DFT results

Compound; Symmetry; System; experiment; Method; Calculated E_gap [eV]
monoclinic SrCuCrS3 (strontium copper chromium sulfide); P2_1/m; ↑↓↑↓ spin order; -; vdW-DF2; 0.50
orthorhombic LaY2O4 (lanthanum yttrium oxide); Cmcm; -; -; HISS; 0.00
hexagonal TiNiGa intermetallic; P-62m; -; -; optB88-vdW; 0.00
tetragonal Al2GeSe; I-42d; (001) biaxial strain, ε = -2.4%; -; DD-r²SCANH; 1.73
monoclinic Cs2CdSnTeSe3; Cm; -; -; HSE06 hybrid DFT; 2.51
InGaO3 II; -; -; InGaO3 (β-Ga2O3 type, C2/m): band gap 3.3 eV (approximate); M06-HF; 11.35
tetragonal MgBeSnPbP4; I-4; -; -; DFT (PBEsol); 0.54
trigonal RbZnCrF6 (rubidium zinc chromium fluoride); P312; -; -; SCAN0; 7.77
monoclinic FeGaI6 (iron gallium iodide); Cm; under an applied pressure of 1 GPa; -; GW (G₀W₀@r²SCAN); 2.76
anticotunnite Li2O; -; +0.75% strain applied along the [001] axis; unstrained Li2O (Fm-3m): optical gap 6.6 eV (optical absorption); DFT-LDA; 5.72
hexagonal AgAlO2 (silver aluminum oxide); P6_3/mmc; +6.75% shear deformation between [0001] and [11-20]; unstrained AgAlO2 (Pna21): band gap 2.95 eV (powder); DFT (PBEsol); 1.51
Cu2MnHfS4; I-42m; -; -; HSE06 hybrid DFT; 2.76
ZnSc2GeN4; I-42m; on the lattice of ZnIn2GeN4; -; HSE06 hybrid DFT; 3.21
orthorhombic SrYMg4Pt2 intermetallic; Amm2; -2% strain applied along the [100] axis; -; r2SCAN meta-GGA; 0.00
RbNa2Ag3P2; R-3m; -; -; TASK; 1.36
Mo3W5; Im-3m; on the lattice of Nb3W5; -; r2SCAN meta-GGA; 0.00